| Crystal | Space group | Case | Functional | Remark | Result | measured |
|---|---|---|---|---|---|---|
| Sc4RuCo | I422 | - | GGA-PBEsol | - | stiffness matrix element C33 170.0 GPa; stiffness matrix element C44 10.04 GPa; Poisson's ratio (Voigt–Reuss–Hill average) 0.386; polycrystalline longitudinal sound velocity 5.075 km s⁻¹; polycrystalline shear wave velocity 2.188 km s⁻¹; Debye temperature from elastic constants 277.9 K | - |
| MgSc₃Ru₂ | #123 | - | GGA-PBEsol | - | density of states within about 0.2 eV of the Fermi energy 0.626 states/eV per atom; intraband plasma frequency ωp (isotropic average) 4.652 eV; in-plane Drude plasma frequency 4.505 eV; ωp ∥ c 4.932 eV; direction-averaged ρλ 12.09 10⁻¹⁶ Ω m²; in-plane ρ0 × λ (⊥ c) 12.62 10⁻¹⁶ Ω m² | - |
| RhPt | #59 | - | rSCAN | - | density of states within about 0.2 eV of the Fermi energy 1.633 states/eV per atom; average Fermi velocity 3.318 10⁵ m/s; relative energy E_rel (reference: P4/mmm structure) -3.60 meV per atom | - |
| SrPbZn₂O₂S₂ | #156 | - | r²SCAN+rVV10 | without LO-TO splitting | ω_max(Γ) 595 1/cm | - |
| CsRbCa₂As₂ | #99 | - | MACE-MPA-0 (machine-learned potential) | - | atomic volume 36 Å3/atom | - |
| α-KHF₂ | - | - | r²SCAN | - | atomic volume 13 Å3/atom | volume = 13.68 Å³/atom (diffraction) |
| V₂Ag₅Au₃ | #38 | - | r²SCAN | - | enthalpy of formation 0.1 eV per atom | - |
| Sn2Hg2ZnS5 | I-4m2 | - | MACE-MPA-0 (machine-learned potential) | - | enthalpy of formation -0.3 eV per atom | - |
| HfV3P2 | I4mm | +1.5% biaxial strain in the (110) plane, other dimensions held | GGA-PBEsol | without LO-TO splitting | ω_max(Γ) 401 1/cm | - |
| YHfRuAg | #99 | - | r²SCAN | - | ρab (phonon-limited, 300 K) 26.48 micro-ohm cm; c-axis resistivity due to electron-phonon scattering at 300 K 22.92 micro-ohm cm; λ 0.406; mean free path of electrons at 300 K 5.548 nm | - |
| Pt₅GeSi₃ | #38 | - | LDA | - | calculated VBM–CBM gap 0.0 eV | - |
| CsRbK₂CdAs₂ | #160 | - | r²SCAN | - | hole effective mass (harmonic mean over directions) 1.513 m_e | - |
| InAlO₃ | #161 | - | r²SCAN | - | enthalpy of formation -2.6 eV per atom | - |
| GdAlO₃ | #167 | - | GGA-PBEsol | - | atomic volume 10 Å3/atom | GdAlO3 (Pnma): volume = 10.38 Å³/atom (295 K, diffraction) |
| Cd4N2BrI | R-3m | - | PET-MAD-S 1.6 (machine-learned potential) | - | lowest zone-centre optic mode frequency (negative when imaginary) -36.71 1/cm | - |
| Li₄OI₂ | #139 | at the lattice parameters of Li₄OBr₂ | GGA-PBEsol | - | calculated VBM–CBM gap 4.2 eV | - |